DFT results

HSE predicts that Pt2AuZn3 (P4/mmm) (at 3 GPa) has a lowest q = 0 optical phonon frequency ν_opt (minus sign if imaginary) of 47.77 1/cm. mTASK gives ordered Mg0.25Zn0.75S (P-43m) a computed smallest direct gap of 4.418 eV. Experimentally, Mg0.25Zn0.75S (alloy, P63mc) has a band gap of 3.95 eV (film, 300 K, optical transmission).